Calculated properties

We ran DFT-PBEsol on CdMnSSe in Cm, monoclinic and found that its volume is 24.1 A^3/atom. We ran SevenNet-0 (machine-learned potential) on hexagonal lanthanum(III) chloride and found that its volume is 27.4 A^3/atom. When wurtzite indium(III) phosphide in P6_3mc, hexagonal is calculated with DFT-PBEsol, the volume is 25.4 A^3/atom. Experimentally, InP (F-43m) has a volume of 25.27 Å³/atom (diffraction). We ran PET-MAD-S 1.6 (machine-learned potential) on Ni3SnPbS2 in R-3m, rhombohedral (ε_biax = +2% in the (0001) plane) and found that its volume is 17.4 A^3/atom.